According to GGA-PBEsol, PbSrZr2O6 (Cmmm) has an elastic Debye temperature of 494.4 K.
At the GLLB-SC level, AsB3O6 (C2, no. 5) (+1% strain applied along the [001] axis) shows a mean electron mass of 1.39 m_e.
According to HSE06@PBE, InGaSSe (R3m, no. 160) (+1.5% strain applied along the [11-20] axis) has a theoretical smallest direct gap of 1.408 eV.
At the r²SCAN level, LiMg6FeO8 (P4/mmm, no. 123) shows a net moment of 0.31 μB/atom.
At the GLLB-SC level, KBiTi2O6 (Fm-3m, no. 225) (under 4 GPa pressure) (remark: doubtful) shows a hole mass (harmonic mean over directions) of 1.623 m_e.
According to rVV10, PbCdPF (P4/nmm, no. 129) (at the lattice parameters of CaCdPF) has a shear modulus (Hill average) of 31.46 GPa, a Young's modulus (Hill average) of 84.34 GPa, an elastic constant C11 of 146.4 GPa, an elastic constant C12 of 66.27 GPa and an elastic constant C13 of 71.64 GPa.
According to WC, Fe6Ga2C (P4/mmm, no. 123) has a density of states within about 0.2 eV of the Fermi level of 0.713 states/eV per atom, a spin polarisation near the Fermi level of -69.54 % and a largest spin moment on one atom of 2.093 μB.
According to LDA (VWN), AlN (P63/mmc) (at 3 GPa) has a theoretical band gap of 1.89 eV. In the lab, AlN (wurtzite, P63mc) at ambient pressure shows a band gap of 6.02 eV (298 K).
At the DFT-LDA level, a sheet of BSb (-1% biaxial strain in its plane) (remark: without LO-TO splitting) shows a top optical phonon of 763 cm-1.
At the rev-vdW-DF2 level, InGaSbCl (P3m1, no. 156) (under 2 GPa pressure) shows a change in volume of -16.74 %.
According to optB88-vdW, Sn8S3Se3Te2 (Pm) (+3% uniaxial strain along [100]) has an energy relative to the unstrained cell of 1.301 meV/atom and a uniaxial stress, positive in tension of 0.450 GPa.
According to GGA-PBEsol, cubic perovskite BaTiO3 (ε_biax = +3% in the (001) plane) has a hole mass (harmonic mean over directions) of 1.165 m_e.
According to GGA-PBE, Ta2O5 (Pmmn) has an energy of formation of -2.92 eV/atom. When Ta2O5 (phase not stated) is measured, the formation enthalpy is -2050 kJ/mol (298 K).
At the r²SCAN level, YSc5N6 (Pmmm, no. 47) shows an energy of formation of -2.15 eV/atom.
According to PBE+D4, In6P2AsSb3 (Pmm2, no. 25) has a volume of 30.8 Å³/atom.
According to WC, InBSb2 (P3m1, no. 156) (under 1.5 GPa pressure) has a theoretical band gap of 0.00 eV.
According to MACE-MPA-0 (machine-learned potential), HfZr2TiN4 (Pmm2, no. 25) (remark: without LO-TO splitting) has a top optical phonon of 522 cm-1.
According to GGA-PBEsol, Al2PbSnO6 (P4/mmm) has a theoretical band gap of 0.00 eV.
According to GGA-PBE, rosiaite (PbSb2O6) has a lowest optical phonon at the zone centre (negative if imaginary) of 68.66 cm⁻¹, a mean electronic relative permittivity of 4.442, a long-wavelength refractive index (mean over directions) of 2.107 and a birefringence (extraordinary less ordinary index) of -0.051. Measurements on PbSb2O6 (P-31m) find a refractive index of 2.092 (at 589 nm, in the basal plane, immersion in Cargille liquids).
According to rigid-ion Morse (force field), MgCoO2 (Ama2, no. 40) has a bulk modulus of 107 GPa.
At the GGA-PBE level, CaZrIr6Si4 (P6/mmm, no. 191) (under 6 GPa pressure) shows a change in volume of -2.709 %.
According to GGA-PBE, Cs3Rb3O2Br2 (Fmmm, no. 69) (ε_biax = -1.5% in the (001) plane) has a theoretical band gap of 0.34 eV.
According to rev-vdW-DF2, a sheet of WAsBr has a work function of 4.51 eV.
According to PBE+D3(BJ), 1T-SnSSe has an elastic constant C13 of 15.87 GPa, an elastic constant C33 of 31.68 GPa, an elastic constant C44 of 11.24 GPa and a Poisson's ratio (Hill average) of 0.247.
At the GGA-PBEsol level, CsCl-type TlBr shows a density of 7.878 g/cm³, a mean distance to the nearest neighbour of 3.389 Å, a lattice constant a of 3.913 Å and a mean distance from the Br site to its 8 nearest neighbours of 3.389 Å. Measurements on TlBr (Pm-3m) find a density of 7.56 g/cm³ (300 K) and a = 3.97 Å (cubic).
At the PET-MAD-S 1.6 (machine-learned potential) level, Ga2Al2N3Sb (Pm, no. 6) shows a volume of 15.5 Å³/atom.
According to MACE-MPA-0 (machine-learned potential), CsLaO2 (P4mm, no. 99) (remark: doubtful: it relaxed to a cell whose proportions differ from the given one's by over 8%) has an energy of formation of -2.37 eV/atom.
At the r²SCAN level, half-Heusler TiPtSn (F-43m, no. 216) shows a mean electron mass of 0.61 m_e.
According to GGA-PBE, ZrVSi2 (R-3m, no. 166) (at the lattice parameters of ZrTaSi2) has a mean distance to the nearest neighbour of 2.582 Å and a mean distance from the V site to its 6 nearest neighbours of 2.526 Å.
According to HSE, ZnHgS2 (P-4m2, no. 115) has a theoretical band gap of 1.64 eV.
At the GGA-PBE level, defect chalcopyrite ZnIn2Se4 shows a lattice constant a of 5.809 Å, a lattice constant c of 11.77 Å, a density of 5.107 g/cm³, a mean distance to the nearest neighbour of 2.541 Å, a shortest distance from In to its first shell of neighbours of 2.638 Å and a longest distance from In to its first shell of neighbours of 2.639 Å. In the lab, it shows a = 5.711, c = 11.42 Å (defect chalcopyrite, 298 K) and a density of 5.44 g/cm³ (defect chalcopyrite).
According to MACE-MPA-0 (machine-learned potential), LaY3O6 (Cm) has a volume of 14.6 Å³/atom.